When ScAuGa in P6₃mc (+1.6% biaxial strain in the (0001) plane) is calculated with DFT (PBE), the volume is 18.9 Å³/atom. We ran DFT (r2SCAN) on KLiCoF₄ in P6₃ and found that its net magnetic moment is 0.43 μB/atom. When KZnP in P6₃/mmc (+2% biaxial strain in the (0001) plane) is calculated with revPBE, the volume is 26.9 Å³/atom. Experimentally, unstrained KZnP (P63/mmc) has a volume of 24.48 Å³/atom (diffraction). When a 2D slab of Zr₂Sn₂SSe₇ is calculated with PBE+SOC, the density of states within about 0.2 eV of the Fermi level is 0.186 states/eV per atom. We ran rev-vdW-DF2 on B₃N₂As in Cm and found that its hole mass (harmonic mean over directions) is 0.329 m_e, its shear modulus (Hill average) is 83.05 GPa, its Young's modulus (Hill average) is 207.7 GPa, its Poisson's ratio (Hill average) is 0.251 and its longitudinal speed of sound in a polycrystal is 8.383 km/s. We ran DFT (PBEsol) on FeCoB₂ in Pmn2₁ (+0.75% biaxial strain in the (010) plane) and found that its net magnetic moment is 0.25 μB/atom. We ran PBE+U on BiMn₅Ni₂O₁₂ in Cm and found that its lattice constant a is 10.59 Å, its lattice constant b is 7.417 Å, its lattice constant c is 7.521 Å and its β of the conventional cell is 134.6 °. When BaCaTi2O6 in Pm is calculated with DFT (PBEsol), the mean electron effective mass is 0.67 m_e. When a sheet of MoReS3Se is calculated with DFT (r2SCAN), the density of states within about 0.2 eV of the Fermi level is 0.448 states/eV per atom. When C14 YRu₂ is calculated with SevenNet-0 (machine-learned potential), the formation energy is -0.32 eV/atom. When ReSSe in R3m is calculated with PBE+D3(BJ), the formation energy is -0.25 eV/atom. We ran DFT (PBE) on MnSiSb₂ in P3m1 (+3% biaxial strain in the (0001) plane) and found that its density of states within about 0.2 eV of the Fermi level is 0.492 states/eV per atom, its mean Fermi velocity is 4.181 10⁵ m/s, its spin polarisation near the Fermi level is -32.70 % and its largest spin moment on one atom is 3.385 μB. We ran SevenNet-l3i5+D3(BJ) (machine-learned potential) on Si₅GeN₈ in Pm (-1.5% biaxial strain in the (001) plane) and found that its energy relative to the unstrained cell is 6.278 meV/atom and its mean in-plane stress, positive in tension is -6.313 GPa. We ran DFT (PBE) on NbSiC₂ in P3m1 (-1.6% biaxial strain in the (0001) plane) and found that its volume is 12.1 Å³/atom. When Zr2FeAu3 in R-3m is calculated with EAM (force field), the shear modulus (Hill average) is 41.53 GPa, the Young's modulus (Hill average) is 115.2 GPa, the elastic constant C11 is 250.6 GPa, the elastic constant C12 is 154.4 GPa, the elastic constant C13 is 135.9 GPa and the elastic constant C33 is 201.7 GPa. We ran hybrid DFT (HSE06) on BiSbS3 in C2 (+3.6% biaxial strain in the (100) plane) and found that its theoretical smallest direct gap is 2.115 eV.